Compound & Space group & Case & Method & Remark & Result & expt. \\
\hline
cubic TlCl (thallous chloride) & Pm-3m & - & DFT-PBE & - & formation enthalpy -1.01 eV per atom & formation enthalpy = -1.058 eV/atom (298 K) \\
orthorhombic potassium cyanide & Pmmn & - & DFT-HSE06 & - & bulk elastic modulus 16 GPa & KCN (cubic, Fm-3m): bulk modulus = 14.3 GPa (single crystal, 298 K, derived from single-crystal elastic constants) \\
NaMnF3 & Pnma & - & HSEsol & in its own antiferromagnetic order & total magnetic moment per atom 0.00 μB/atom & - \\
fluorite cerium(IV) oxide & - & structure relaxed at the r²SCAN level & PBE0 & - & calculated direct band gap 4.44 eV & smallest direct gap = 3.27 eV (cubic fluorite, powder, UV-vis absorption) \\
AgAlTe2 & I-42d & - & DFT-PBE & - & cell parameter a 6.410 Å; c-axis lattice parameter 12.234 Å & a = 6.309, c = 11.85 Å (chalcopyrite, 298 K) \\
monoclinic BaTi5O11 (barium pentatitanate) & P2_1/c & - & revPBE+D3 & of the electrons alone, at long wavelengths & optical refractive index 2.43; double refraction 0.0743 & - \\
K2NiF4-type SRO214 & - & - & HSE06+D3 & - & shear modulus (isotropic average) 82.2 GPa; aggregate Young's modulus 210 GPa; ν_iso 0.275; elastic constant C11 331 GPa; elastic constant C12 79.1 GPa; elastic constant C13 74.9 GPa & shear modulus = 66.79 GPa (single crystal, 295 K), C11 = 235 GPa (single crystal, 4 K, pulse-echo ultrasound), C12 = 106 GPa (single crystal, 300 K, resonant ultrasound spectroscopy), C13 = 85 GPa (tetragonal layered perovskite, single crystal, 4 K, resonant ultrasound spectroscopy) \\
tetragonal SeO2 (selenium(IV) oxide) & P4_2/mbc & - & PBE+D3 & - & V/N 15.2 Å3/atom & volume = 14.75 Å³/atom (286 K, diffraction) \\
cadmium selenochromite spinel & - & - & vdW-DF3-opt2 & - & V/N 22.3 Å3/atom & volume = 22.12 Å³/atom (diffraction) \\
cubic Lu2O3 (lutetium(III) oxide) & Ia-3 & - & DFT-HSE06 & - & cell parameter a 10.392 Å & a = 10.391 Å \\
celestite (strontium sulphate) & - & - & BEEF-vdW, with its ensemble's spread & - & formation enthalpy -2.23 eV per atom & formation enthalpy = -1444 kJ/mol, or -2.494 eV/atom (celestine, 298 K) \\
NaCl-type sodium bromide & - & - & HSE06+D3 & - & elastic constant C33 57.6 GPa; elastic constant C44 10.9 GPa; elastic constant C66 10.9 GPa & C44 = 9.7 GPa (rock-salt, single crystal, 293 K) \\
rhombohedral tetraboron carbide & - & - & SCAN & - & V/N 7.3 Å3/atom & - \\
hexagonal LuCo3B2 & P6/mmm & - & r2SCAN+D4 & - & Co spin magnetic moment ms 0.56 μB & - \\
CaFeSi2O6 hedenbergite & - & - & revPBE+D3 & - & calculated direct band gap 0.33 eV & - \\
Ca2ZnSi2O7 & P-421m & - & DFT (LDA) & - & optical dielectric constant 3.12 & - \\